Calculated properties

We ran PET-MAD-S 1.6 (machine-learned potential) on ZrTi2N3 in I4/mmm (+2% biaxial strain in the (001) plane) and found that its elastic strain energy is 14.29 meV per atom and its average in-plane stress (tensile positive) is 10.35 GPa. We ran PW91 on rhombohedral Co9WTa2 in R3m (remark: doubtful: it includes the strain energy of another functional's geometry) and found that its formation energy is -0.18 eV per atom. We ran LDA on orthorhombic ordered Sn0.5Si0.5O2 in Cmmm and found that its Hill-averaged shear modulus GH is 133.7 GPa, its isotropic Young's modulus in the Voigt–Reuss–Hill (VRH) scheme is 342.7 GPa, its Poisson's ratio (Hill) is 0.282, its speed of sound (longitudinal, polycrystalline) is 8.592 km/s and its polycrystalline shear wave velocity is 4.736 km/s. We ran PET-OMat-S (machine-learned potential) on orthorhombic NbTa6C7 in Immm and found that its Hill-averaged shear modulus GH is 176.3 GPa, its isotropic Young's modulus in the Voigt–Reuss–Hill (VRH) scheme is 445.5 GPa, its Poisson's ratio (Hill) is 0.264, its speed of sound (longitudinal, polycrystalline) is 6.423 km/s, its polycrystalline shear wave velocity is 3.639 km/s and its Debye temperature from elastic constants is 537.7 K. We ran PBE on cubic LiBr in F-43m and found that its calculated electronic band gap is 5.05 eV. Experimentally, LiBr (NaCl structure, Fm-3m) has a band gap of 7.95 eV. We ran PBEsol on orthorhombic VTi2Hf2N5 in Imm2 and found that its volume per atom is 10.1 A^3/atom. We ran PBEsol on monoclinic SiO2 in C2/c (-2.25% uniaxial strain along [100], other dimensions held) and found that its electron effective mass m* is 0.54 m_e. In experiments on SiO2 (amorphous), the electron mass is 0.5 m_e (film, tunnelling effective mass, thermally grown thin oxide, Fowler-Nordheim tunnelling). We ran PBEsol on delafossite CrCuO2 (remark: not the ground state) and found that its formation energy is -1.45 eV per atom. In the lab, it shows a formation enthalpy of -670.8 kJ/mol (delafossite 3R, powder, 298 K, third-law analysis of literature emf data with measured heat capacity).